Computed values

According to LDA, Pt4CuAl10 [I4/mmm] (-1.2% uniaxial strain along [110]) has a density of states within about 0.4 eV of the Fermi level of 0.365 states/eV per atom.
According to SevenNet-l3i5 (machine-learned potential), CaH12O6I2 [P321] has a bulk modulus of 16 GPa.
According to MACE-MPA-0 (machine-learned potential), TiCuAl [P3m1] has a volume of 15.1 Å³ per atom.
At the HSE06 level, AgCuO [Cmme] (+1.2% uniaxial strain along [001]) (remark: doubtful: the step to a band edge, which was taken from another method's bands, may not hold here) shows a calculated band gap of 1.51 eV.
According to PW91, RuCoIr2Si8 [P4mm] has a density of states within about 0.4 eV of the Fermi level of 0.406 states/eV per atom.
According to LDA, Sn2SSe [P3m1] has a density of states within about 0.2 eV of the Fermi level of 0.121 states/eV per atom.
According to revTPSS, TaCrN2 [P-6m2] (pressurized to 6 GPa) has a magnetic moment of 0.21 μB per atom.
According to Vashishta (force field), zinc blende indium phosphide (-2% uniaxial deformation along [110]) has a volume of 25.1 Å³ per atom. Experimentally, unstrained InP (F-43m) has a volume of 25.03 Å³/atom (diffraction).
At the PBE level, delafossite PtCoO2 (remark: doubtful) shows a density of states within about 0.2 eV of the Fermi level of 0.156 states/eV per atom.
At the LDA level, ordered Hf0.5Zr0.5O2 [Pmmn] (+0.8% isotropic strain within the (001) plane) shows a lattice constant a of 3.573 Å, a lattice constant b of 3.573 Å, a lattice constant c of 10.16 Å, a density of 8.548 g/cm³, a mean distance to the nearest neighbour of 2.070 Å and a shortest distance from Hf to its first shell of neighbours of 2.064 Å.
At the WC level, RbOs2O6 beta-pyrochlore (-1.5% isotropic strain within the (001) plane) shows a density of states within about 0.4 eV of the Fermi level of 0.592 states/eV per atom.
At the r²SCAN level, CaCo2O4 [Cmcm] shows a volume of 9.5 Å³ per atom.
At the PBE0@PBE level, zinc-blende SiGe [F-43m] (+0.8% biaxial strain in the (110) plane) shows a calculated band gap of 1.62 eV. When Si0.5Ge0.5 (alloy, amorphous) is measured, the optical gap is 1.45 eV (film, hydrogenated a-Si,Ge:H, about 50 at.% Ge, glow discharge, Tauc plot).
According to rev-vdW-DF2, 2H-tungsten diselenide [P63/mmc] has an elastic constant C33 of 45.44 GPa, an elastic constant C44 of 15.91 GPa and a Poisson's ratio (Hill average) of 0.197. Experiment gives WSe2 (2H, P63/mmc) a C33 of 52.1 GPa (few layers, 300 K, Raman spectroscopy with linear chain analysis) and a C44 of 18.6 GPa (few layers, 300 K, Raman spectroscopy with linear chain analysis).
According to PBE, ordered RuGe0.75Si0.25 [R3] (+1% isotropic strain within the (0001) plane) has a volume of 14.5 Å³ per atom.
At the HSE06 level, a two-dimensional (2D) nanosheet of molybdenum disulfide (MoS2) (uniaxial strain of +0.8% in the sheet plane, transverse to the shortest primitive vector) shows an ionization energy of 6.36 eV.
According to PBE, AlInO3 [R3c] (pressurized to 5 GPa) has a volume of 10.2 Å³ per atom.
At the LDA level, ordered InTe0.5S0.5 [Fmmm] shows a longest distance from Te to its first shell of neighbours of 2.791 Å.
According to LAK, a two-dimensional (2D) nanosheet of ordered W0.5Mo0.5S2 (uniaxial strain of +2% parallel to the shortest primitive vector, no Poisson relaxation) has an ionization energy of 6.04 eV.
According to PET-OMAD-S+D3(BJ) (machine-learned potential), WMoS2Se2 [Pm] (+1% isotropic strain within the (001) plane) has a volume of 17.9 Å³ per atom.
At the PBE+D3(BJ) level, orthorhombic silicon disulfide shows a hole mass (harmonic mean over directions) of 1.516 m_e.
According to r²SCAN, EuRh2As2 [I4/mmm] (with the lattice vectors of EuFe2As2) has a largest spin moment on one atom of 6.432 μB.
According to RPBE, Zn2SSe [P-4m2] has a calculated band gap of 1.65 eV.
At the PBE level, ordered CdS0.5Se0.5 [R3m] (remark: without LO-TO splitting) shows a highest zone-center phonon of 276 cm⁻¹.